[HSE06@PBE] ordered Ge0.5Si0.5O2 (P-421m), (100) biaxial strain, ε = +2.4%: calculated lowest direct bandgap = 4.383 eV
[PBEsol] AuNaTe4 (P2/c): calculated lowest direct bandgap = 0.480 eV
[AM05] AlB5P6 (Cm): calculated lowest direct bandgap = 1.347 eV
[PBEsol] B1 AlN: calculated lowest direct bandgap = 5.629 eV; vs observed: AlN (F-43m): smallest direct gap = 5.93 eV (film, spectroscopic ellipsometry)
[HSEsol] HfTiZr2O8 (I-42m): calculated lowest direct bandgap = 5.200 eV
[PBE] tetragonal HfO2: calculated lowest direct bandgap = 4.806 eV; vs observed: HfO2 (monoclinic, P21/c): smallest direct gap = 5.61 eV (powder, 300 K, diffuse reflectance)
[PBEsol0] Sc2Ge2Se2S3 (P3m1), (0001) biaxial strain, ε = +1%: calculated lowest direct bandgap = 1.909 eV
[WC] BiAlO3 (R-3c): calculated lowest direct bandgap = 2.597 eV
[r²SCAN+rVV10] PbCdSSe (R3m): calculated lowest direct bandgap = 1.696 eV
[HSE06@PBE] BaHg2Si2S7 (Pc), in the BaHg2Si2Se7 lattice: calculated lowest direct bandgap = 2.827 eV
[HSE06] wurtzite InP (P63mc): calculated lowest direct bandgap = 1.328 eV; vs observed: InP (P63mc): band gap = 1.42 eV (nanostructure, 300 K, photoluminescence)
[HSE06@PBE] MgSO (R3): calculated lowest direct bandgap = 3.360 eV
[PBE0@PBE] Mg4Ga2O7 (P63/mmc), P = 8 GPa: calculated lowest direct bandgap = 5.413 eV
[HSE06] tetragonal CaTiO3, uniaxially strained by -3% along [110]: calculated lowest direct bandgap = 3.711 eV; vs observed: unstrained CaTiO3 (orthorhombic perovskite, Pnma): smallest direct gap = 3.5 eV (Gamma-Gamma, approximate)
[PBEsol] KNbO3 (Pm-3m), +2.25% biaxial strain in the (001) plane: calculated lowest direct bandgap = 2.088 eV
[HSE03] Mg2Cd2S3Se (Cmmm), (010) biaxial strain, ε = -1%: calculated lowest direct bandgap = 0.834 eV
[WC] Pb2CdTe3 (P-3m1) (remark: doubtful: the gap is so narrow that the bands may be crossed or inverted): calculated lowest direct bandgap = 0.735 eV
[SCAN] Tl2SeBr6 (Fm-3m), in the K2SeBr6 lattice: calculated lowest direct bandgap = 2.248 eV
[GLLB-SC] ilmenite-type CdTiO3: calculated lowest direct bandgap = 5.292 eV; vs observed: CdTiO3 (R-3): band gap = 4.03 eV (film, 174.85 nm, UV-Vis transmission)
[HSE06] WMoS2Te2 (P3m1): calculated lowest direct bandgap = 1.819 eV
[LAK] alpha-MgH2 (P42/mnm): calculated lowest direct bandgap = 5.475 eV
[PBE] InGaN2 (P3m1), +1% biaxial strain in the (0001) plane: calculated lowest direct bandgap = 0.393 eV; vs observed: In0.5Ga0.5N (alloy, wurtzite, P63mc): band gap = 1.75 eV (film, 295 K, optical absorption)
[r²SCAN] SnCSi2O8 (P3m1): calculated lowest direct bandgap = 3.345 eV
[PBE0@PBE] ordered InSe0.75S0.25 (P3m1), under +2.25% shear between [11-20] and [0001]: calculated lowest direct bandgap = 1.836 eV
[HSE06@PBE] ordered Ge2.5Si0.5N4 (Pm), uniaxially strained by -1% along [001]: calculated lowest direct bandgap = 3.788 eV
[PBE0@PBE] defect chalcopyrite CdAl2Te4, uniaxially strained by +2% along [100]: calculated lowest direct bandgap = 2.885 eV
[PBE] Tl6AsSbO6 (Cm): calculated lowest direct bandgap = 1.299 eV
[HSE06@PBE] Cd2ZnTe3 (I-4m2), uniaxially strained by -2% along [001]: calculated lowest direct bandgap = 1.627 eV
[PBE] InGaScAlSe6 (R3): calculated lowest direct bandgap = 0.931 eV
[HSE06@PBE] Zn2SeTe (R3m): calculated lowest direct bandgap = 1.421 eV; vs observed: ZnSe0.5Te0.5 (alloy, F-43m): band gap = 2.3 eV
[HSE06+D3(BJ)] As2Se3, sheet, uniaxially strained by +1.2% along a shortest lattice vector: calculated lowest direct bandgap = 1.297 eV
[r²SCAN] GeBiSbTe4, sheet: calculated lowest direct bandgap = 0.737 eV